First-principles data

Calculations on S$_{8}$VW$_{3}$ (Imm2) (+1% [100] uniaxial strain) with DFT-LDA yield a density of states within about 0.4 eV of the Fermi level of 0.231 states/eV per atom, an energy relative to the unstrained cell of 1.239 meV/atom and a uniaxial stress, positive in tension of 2.357 GPa.
With DFT (PBEsol), we obtain for CdNi$_{2}$O$_{4}$ (Fd$\bar{3}$m) ((110) plane strained biaxially by +1.5%) a density of states within about 0.4 eV of the Fermi level of 0.541 states/eV per atom, a spin polarisation near the Fermi level of 68.17 %, a largest spin moment on one atom of 0.766 μB, an energy relative to the unstrained cell of 2.744 meV/atom and a mean in-plane stress, positive in tension of 2.961 GPa.
With DFT-LDA, we obtain for Ge$_{10}$SiSn (Pm) (strained +2.25% in shear between [001] and [010]) a density of states within about 0.4 eV of the Fermi level of 0.059 states/eV per atom, an energy relative to the unstrained cell of 1.539 meV/atom and a shear stress of 0.959 GPa.
With DFT (PBE), we obtain for Mo$_{7}$N$_{8}$W (P2/m) (uniaxial strain ∥ [100]: +3%, transverse dimensions constant) a density of states within about 0.4 eV of the Fermi level of 0.433 states/eV per atom, an energy relative to the unstrained cell of 16.15 meV/atom and a uniaxial stress, positive in tension of 16.48 GPa.
Calculations on CuGaSe$_{2}$ (Pmn2$_{1}$) with DFT-LDA yield a density of states within about 0.4 eV of the Fermi level of 0.082 states/eV per atom and an energy relative to the I-42d order of 60.06 meV/atom.
With WC, we obtain for Li (Fm$\bar{3}$m) a density of states within about 0.4 eV of the Fermi level of 0.473 states/eV per atom.
With revPBE, we obtain for C$_{2}$HfZr (P4/mmm) a density of states within about 0.4 eV of the Fermi level of 0.151 states/eV per atom.
With r2SCAN meta-GGA, we obtain for Al$_{6}$Cu$_{3}$IrRu$_{4}$ (Amm2) ((001) biaxial strain, ε$_{∥}$ = +1.5%, ε$_{⊥}$ = 0) a density of states within about 0.4 eV of the Fermi level of 0.469 states/eV per atom, an energy relative to the unstrained cell of 8.371 meV/atom and a mean in-plane stress, positive in tension of 6.563 GPa.
Calculations on fcc Ru with DFT (PBEsol) yield a density of states within about 0.4 eV of the Fermi level of 1.060 states/eV per atom.
Calculations on TaVSi4 (P2) (+2% biaxial strain in the (100) plane, other dimensions held) with DFT-LDA yield a density of states within about 0.4 eV of the Fermi level of 0.402 states/eV per atom and a mean in-plane stress, positive in tension of 9.487 GPa.
With DFT (PBEsol), we obtain for Fe$_{4}$MgNiO$_{8}$ (R3m) ((0001) plane strained biaxially by -2.4%) (remark: not the ground state; doubtful: the cells may be in different spin or electronic states, so their differences needn't come from the stated change) a density of states within about 0.4 eV of the Fermi level of 0.749 states/eV per atom, a spin polarisation near the Fermi level of -57.06 %, a largest spin moment on one atom of 3.413 μB, an energy relative to the unstrained cell of 36.41 meV/atom and a mean in-plane stress, positive in tension of -6.679 GPa.
Calculations on CoO$_{6}$Sb$_{2}$ (P4$_{2}$/mnm) with DFT-LDA yield a density of states within about 0.4 eV of the Fermi level of 0.389 states/eV per atom, a spin polarisation near the Fermi level of -79.20 % and a largest spin moment on one atom of 2.544 μB. Experiment gives it an ordered moment of 3.3 μB (for Co, give or take 0.2, extrapolated to 0 K, by neutron diffraction).
Calculations on NbO$_{8}$TaW$_{2}$ (Cmmm) with DFT (PBE) yield a density of states within about 0.4 eV of the Fermi level of 0.368 states/eV per atom.
With r2SCAN meta-GGA, we obtain for Ba3TaTi2O9 (P4/mmm) (+3% uniaxial strain along [110]) (remark: doubtful) a density of states within about 0.4 eV of the Fermi level of 0.202 states/eV per atom.
Calculations on Co$_{4}$Fe$_{3}$Pd$_{4}$Pt (Pmm2) ((010) plane strained biaxially by -0.75%) with vdW-DF2 yield a density of states within about 0.4 eV of the Fermi level of 0.788 states/eV per atom, a spin polarisation near the Fermi level of -59.97 % and a largest spin moment on one atom of 2.929 μB.
Calculations on TiVCo2Si2 (Pmn21) (-1.5% biaxial strain in the (001) plane) with r2SCAN meta-GGA yield a density of states within about 0.4 eV of the Fermi level of 0.697 states/eV per atom, an energy relative to the unstrained cell of 6.489 meV/atom and a mean in-plane stress, positive in tension of -5.813 GPa.